Computed values

Bi2Ti3HfP2 in #156 by r²SCAN+D3(BJ)+SOC (remark: doubtful: it includes the strain energy of another functional's geometry) -> formation energy from the elements -0.89 eV/atom
MoNbTi2C4 in #166 by r2SCAN -> formation energy from the elements -0.73 eV/atom
Ga6CrLa2 in #225 by PET-OMat-S (machine-learned potential) (remark: not the ground state) -> formation energy from the elements -0.50 eV/atom
Mo4TaSe10 in #1 by r2SCAN (remark: doubtful: it includes the strain energy of another functional's geometry) -> formation energy from the elements -0.77 eV/atom
CoI2O6 in #4 by HSE06 (remark: doubtful) -> formation energy from the elements -0.56 eV/atom; vs experimental value: CoI2O6 (phase not stated): formation enthalpy -520.2 kJ/mol (298.15 K)
In3Hg2Ag3Se8 in #81 by HSE06 -> formation energy from the elements -0.49 eV/atom
NiI3 in #148, ultrathin sheet, 1-layer by rVV10 -> formation energy from the elements -0.37 eV/atom
Ni2PtFe in #6 by r2SCAN -> formation energy from the elements -0.20 eV/atom
ZrNa2Ge2O7 in #2 by r2SCAN -> formation energy from the elements -2.38 eV/atom
Cu2Pt3 in #166 by PBEsol -> formation energy from the elements -0.12 eV/atom
AlCuNi2 in #119 by optB88-vdW (remark: doubtful: it includes the strain energy of another functional's geometry) -> formation energy from the elements -0.31 eV/atom; vs experimental value: AlCuNi2 (alloy, Pm-3m): formation enthalpy -155.6 kJ/mol, or -0.4032 eV/atom (high-temperature direct reaction calorimetry)
molybdenum diarsenide in #36 by r2SCAN -> formation energy from the elements -0.25 eV/atom
IrCaO4 in #14 by PBEsol -> formation energy from the elements -1.50 eV/atom
Li2RbF3 in #139 by WC -> formation energy from the elements -2.95 eV/atom
ZnCu3 in #221 by LDA (remark: doubtful: it includes the strain energy of another functional's geometry) -> formation energy from the elements -0.07 eV/atom; vs experimental value: ZnCu3 (phase not stated): formation enthalpy -30.1 kJ/mol (298 K)
zinc silicate-V in #74 by HSE06 -> formation energy from the elements -2.06 eV/atom; vs experimental value: Zn2SiO4 (R-3): formation enthalpy -1636.7 kJ/mol (298 K)
NbTiHfSi6 in #44 by r2SCAN -> formation energy from the elements -0.34 eV/atom
Ag2CaSiSe4 in #23 by SevenNet-0 (machine-learned potential) -> formation energy from the elements -0.71 eV/atom
Ni8Pt2FeMn in #12 by PBEsol -> formation energy from the elements -0.10 eV/atom
Ba6GaBiSb in P-6 by PBEsol -> formation energy from the elements -0.65 eV/atom
Ni3CoFe in #156 by PET-OMat-S (machine-learned potential) -> formation energy from the elements 0.00 eV/atom
Rh4Ir5CoLa2 in #71 by MACE-MPA-0 (machine-learned potential) -> formation energy from the elements -0.31 eV/atom
PtSe2Br2 in #12 by LDA (remark: doubtful: it includes the strain energy of another functional's geometry) -> formation energy from the elements -0.50 eV/atom
Rh2Ir7La3 in #166 by SG4 (remark: doubtful: it includes the strain energy of another functional's geometry) -> formation energy from the elements -0.49 eV/atom